Computed values

Calculations on NdTeSe2O [P4/nmm, #129] with GGA-PBEsol yield a net spin moment of 0.58 μB/atom.

With r²SCAN, we obtain for RuCo2Ga [Fm-3m, #225] (on the lattice of FeCo2Ga) a net spin moment of 1.16 μB/atom.

With HSE, we obtain for TaZrMn4 [F-43m, #216] a net spin moment of 1.82 μB/atom.

With GGA-PBEsol, we obtain for Sr2Co3O5 [Immm, #71] a net spin moment of 0.71 μB/atom.

With HSE, we obtain for Ba2CoIr3As4 [C222, #21] a net spin moment of 0.11 μB/atom.

Calculations on Ir2MnGa [P4/mmm, #123] with mBEEF yield a net spin moment of 1.06 μB/atom.

With BLYP+SOC, we obtain for gamma′-TiCo3 (-1.2% biaxial strain in the (110) plane) a net spin moment of 0.63 μB/atom.

Calculations on Ti2AlCu [P4/mmm, #123] (on the lattice of Ti2AlAg) with r²SCAN yield a net spin moment of 0.48 μB/atom.

Calculations on Ge2MnSe4 [R-3m, #166] (at 2 GPa) with r²SCAN yield a net spin moment of 0.52 μB/atom.

Calculations on NiRhF6 [R-3, #148] (on the lattice of ZnRhF6) with HSE yield a net spin moment of 0.38 μB/atom.

With PBEsol+SOC, we obtain for MnAu5 [P-62m, #189] (at 9 GPa) a net spin moment of 0.70 μB/atom.

With GGA-PBEsol, we obtain for HfV3N4 [Pmm2, #25] (on the lattice of HfNb3N4) a net spin moment of 0.08 μB/atom.

Calculations on D019 Fe3Sn [P63/mmc] with AM05 yield a net spin moment of 1.76 μB/atom. Experiment gives it a net moment of 1.7 μB/atom (at 2 K, by SQUID magnetometry, on a single crystal).

Calculations on L12 MnNi3 (-0.8% biaxial strain in the (001) plane) with rSCAN yield a net spin moment of 1.37 μB/atom. In the lab, unstrained MnNi3 (Cu3Au(L1_2) type, ordered, Pm-3m) shows a saturation moment per atom of 1.1 μB (extrapolated to 0 K, highest reported value).

Calculations on CaMnS2O8 [C2/m] with LDA+U yield a net spin moment of 0.42 μB/atom.

With AM05, we obtain for CoRh [Amm2, #38] (on the lattice of FeCo) a net spin moment of 0.35 μB/atom.